Experiment gives unstrained CaTe (Fm-3m) an optical gap of 4.1 eV. Within GGA-PBE, rock-salt CaTe in Fm-3m (-3% biaxial strain in the (111) plane) is found to have a calculated band gap of 1.2 eV.

tetragonal ordered Sn0.25Si0.75 in P-4m2, no. 115 was studied in GGA-PBEsol, where its Hill-averaged shear modulus GH equals 46.93 GPa, its Young's modulus E in the Hill approximation equals 116.8 GPa, its elastic modulus C11 equals 146.7 GPa, its elastic modulus C12 equals 29.25 GPa, its elastic modulus C13 equals 52.56 GPa and its elastic modulus C33 equals 122.7 GPa.